Computed values

Crystal; Symmetry; System; Theory; Result; lab value
KLu2NbO6; No. 146; -; HSE06 hybrid DFT; cell volume per atom 14.1 Å^3/atom; -
rhombohedral barium titanate; -; under biaxial strain of -1.6% in the (11-20) plane; r2SCAN meta-GGA; "lowest ω_opt(Γ) (< 0 if imaginary) 147.8 cm-1; average high-frequency dielectric constant 5.477; directionally averaged long-wavelength refractive index 2.340"; "unstrained BaTiO3 (perovskite, P4mm): refractive index 2.4; unstrained BaTiO3 (tetragonal perovskite, P4mm): electronic permittivity 5.3 (single crystal, ellipsometry)"